Calculated properties

Experiment gives KBiS2 (R-3m) a volume of 27.18 Å³/atom (293 K, diffraction). At the SevenNet-0 (machine-learned potential) level, KBiS2 (space group P4/mmm) shows a volume per atom of 26.3 Å3/atom. According to DFT-PBE, WSiC2 (space group P-4m2) has a volume per atom of 12.1 Å3/atom.